| formula | symmetry | case | method | result | experimental value |
|---|---|---|---|---|---|
| gamma-AlTi | P4/mmm | - | revTPSS | unit-cell parameter a 2.803 Å; unit-cell parameter c 4.046 Å | AlTi (tetragonal P4/mmm): a = 2.831, c = 4.067 Å (phase in multiphase Ta-doped Ti-Al alloy, XRD Rietveld refinement) |
| hematite (Fe2O3) | - | - | MS2 | elastic stiffness coefficient c33 396 GPa; elastic stiffness coefficient c44 163 GPa; elastic stiffness coefficient c66 117 GPa | C33 = 299.2 GPa (single crystal, 298 K, ultrasonic), C44 = 85.3 GPa, C66 = 93.5 GPa (hematite, single crystal) |
| Sm4GaSbS9 | Aea2 | - | PBEsol | formation energy -1.6 eV atom⁻¹ | - |
| tetragonal Mn2B | - | - | PBEsol | V/N 9 Å³ per atom | volume = 9.29 Å³/atom (diffraction) |
| Mn5Si3-type Zr5Si3 | P63/mcm | - | B3LYP | V/N 20 Å³ per atom | volume = 18.71 Å³/atom (diffraction) |
| alpha-Li3BO3 | - | - | LDA | low-frequency dielectric constant 7 | static permittivity = 5 (ceramic, microwave frequency) |
| CaC2-type KO2 | - | - | vdW-DF3-opt2 | net magnetic moment μ 0.3 Bohr magnetons per atom | - |
| marcasite FeTe2 | Pnnm | - | revTPSS | V/N 20 Å³ per atom | volume = 21.44 Å³/atom (diffraction) |
| chalcopyrite InAgS2 | - | - | optB88-vdW | calculated VBM–CBM gap 0.2 eV | band gap = 1.87 eV (chalcopyrite, direct) |
| ScRh3 | Pm-3m | - | revPBE | unit-cell parameter a 3.947 Å | a = 3.9 Å (Cu3Au type) |
| half-Heusler SnNiTi | F-43m | - | B3LYP | calculated VBM–CBM gap 1.1 eV | - |
| Ga4Mn | Im-3m | - | rev-vdW-DF2 | longitudinal sound speed cl 5.26 km/s; transverse sound velocity vt 3.18 km/s; Debye characteristic temperature 404 K | Debye temperature = 389 K (cubic PtHg4 type, calorimetric, relaxation calorimetry) |
| tetragonal MoSrO4 | - | on the r2SCAN structure | CAM-B3LYP | calculated VBM–CBM gap 8.5 eV | - |
| chalcopyrite-type ZnSiP2 | - | - | r2SCAN0 | electronic contribution to the dielectric constant 8.34 | electronic permittivity = 9.6 (in the basal plane) |
| Lu2O3 | Ia-3 | - | r2SCAN, Reuss's bound at 300 K | compression modulus 158 GPa | bulk modulus = 144 GPa (powder, equation of state) |
| HfAu2 | I4/mmm | - | optB86b-vdW | V/N 18 Å³ per atom | - |